Calculated properties

Compound; Space group; System; Theory; Remark; Cell volume per atom [A^3/atom]; experiment
hexagonal LiO; -; P63/mmc symmetry prior to optimization; TM; -; 7.9; volume = 8.37 Å³/atom (diffraction)
PtPdZnGa; No. 99; -; r²SCAN+SOC; -; 14.3; -
CS₂; No. 60; -; optB88-vdW; -; 25.6; -
Ge₂C₃; No. 44; -; GFN1-xTB (tight binding); -; 11.5; -
CoSn₂; No. 140; under uniaxial strain of -1.5% in the [001] direction; optB88-vdW; -; 18.9; unstrained CoSn2 (I4/mcm): volume = 18.42 Å³/atom (diffraction)
PtFe₄Ni₃; No. 5; -; DFT-PBEsol; -; 11.5; -
RbLaO₂; No. 166; -; DFT-PBEsol; -; 19.3; volume = 19.82 Å³/atom (diffraction)
ordered Mg₀.₅Cd₀.₅S; No. 115; -; DFT (r2SCAN); -; 24.0; -
Nb₂GaC MAX phase; No. 194; under uniaxial strain of -1% in the [0001] direction; hybrid DFT (HSE06); -; 14.3; -
NaNCO; No. 160; at 4 GPa; DFT-PBEsol; -; 12.6; NaNCO (R3m) at ambient pressure: volume = 13.93 Å³/atom (diffraction)
CaCePd₂As₂; No. 51; -; PET-OMat-S (machine-learned potential); -; 21.3; -
Ti₄CuAl; No. 123; -; DFT (r2SCAN); -; 16.0; -
Nb₃W₃Ga₂; No. 155; +1.5% equibiaxial strain in (112̄0); DFT-PBEsol; -; 16.2; -
CdAl2O4; Imma; +1.5% biaxial strain in the (001) plane; r²SCAN+SOC; -; 10.7; -
InGa4P2N2Sb; Cm; at 2.5 GPa; DFT-PBEsol; -; 17.9; -
IrCo; No. 221; -; DFT (r2SCAN); not the ground state; 13.1; -
C14 TaCo₂; -; +1% equibiaxial strain in (0001); DFT (r2SCAN); -; 12.5; unstrained TaCo2 (Fd-3m): volume = 12.59 Å³/atom (diffraction)
NaIn3P2Te2; P-4m2; -; N12; -; 30.7; -
CdSeO₄; No. 63; -; optPBE-vdW; -; 14.9; -
Bi3S3O2; I4/mmm; at 3 GPa; r²SCAN+D3(BJ); -; 19.7; Bi3S3O2 (I4/mmm) at ambient pressure: volume = 20.31 Å³/atom (diffraction)
C₁₆H₂₄Cl₂N₂O₄; No. 2; +2% equibiaxial strain in (001); r²SCAN+D3(BJ)-ATM; -; 8.8; unstrained C16H24Cl2N2O4 (P-1): volume = 8.71 Å³/atom (100 K, diffraction)
CuCN; No. 183; -1.2% equibiaxial strain in (112̄0); SCAN+rVV10; -; 14.2; -
WCrNi₆; No. 25; under uniaxial strain of -1% in the [010] direction; SevenNet-0 (machine-learned potential); -; 11.5; -
Ni₆Al₅Ga; No. 65; -; DFT (r2SCAN); -; 11.8; -